Computed values

- Na4OCl2 [#139]: DD-RSH-CAM computed energy band gap 5.7 eV
- YRu2P2 [#139]: PET-OMat-S (machine-learned potential) frequency of the lowest Γ-point optical mode (negative values denote imaginary frequencies) 113.7 1/cm
- Mg3Ga [Pm-3m]: PET-OMat-S (machine-learned potential) frequency of the lowest Γ-point optical mode (negative values denote imaginary frequencies) 128.1 1/cm
- zinc-blende MgSe [F-43m], at 1 GPa: PET-OMAD-S (machine-learned potential) bulk modulus 49 GPa; vs experiment: MgSe (Fm-3m): bulk modulus = 62.8 GPa (powder, energy-dispersive X-ray diffraction under pressure)
- MnCoNiSn [#216], on the lattice of MnCoNiAl: HISS net magnetization 1.5 μ_B/atom; vs experiment: unstrained MnCoNiSn (F-43m): saturation moment per atom = 1.2 μB (5 K, magnetisation isotherm to 50 kOe)
- In4AsP3 [Pm-3m], +2% uniaxial strain along [110], other dimensions held: PET-OMat-S (machine-learned potential) E_strain 2.792 meV/atom, uniaxial tensile stress (negative in compression) 1.943 GPa
- Ni2Ru3 [#166]: PBEsol elastic stiffness c33 538.1 GPa, elastic stiffness c44 129.7 GPa, Poisson's ratio ν_H in the Hill approximation 0.296, polycrystalline P-wave velocity 6.434 km/s, v_t (polycrystal) 3.461 km/s, Debye temperature Θ_D from the average sound velocity 497.5 K
- Ta3TiN2 [#156]: r²SCAN E_f -1.1 eV/atom
- Nb2GaC MAX phase [#194]: r2SCAN+D3(BJ)-ATM density of states N(E) averaged over approximately E_F ± 0.2 eV 0.416 states/eV per atom
- Mg3Zn2Sn [#123]: PBEsol frequency of the lowest Γ-point optical mode (negative values denote imaginary frequencies) 47.10 1/cm
- TiPtSi [F-43m], at 6 GPa: SCAN+rVV10 computed direct band gap 2.097 eV
- BaB2PbO6 [R-3], +1% biaxial strain in the (10-10) plane: r²SCAN frequency of the lowest Γ-point optical mode (negative values denote imaginary frequencies) 76.58 1/cm, orientationally averaged electronic relative permittivity ε_r,∞ 3.559, direction-averaged n(0) 1.887
- Cr2WRh9 [P-3m1]: PBEsol bulk modulus 285 GPa
- TaMo3CN [#44]: r²SCAN resistivity ρ at 300 K 35 uOhm cm
- HfPtS3Se [P3m1]: rVV10 highest Γ-point phonon frequency of the simulation cell 320.2 1/cm
- RhNiCu2 [#25]: PBEsol bulk modulus 199 GPa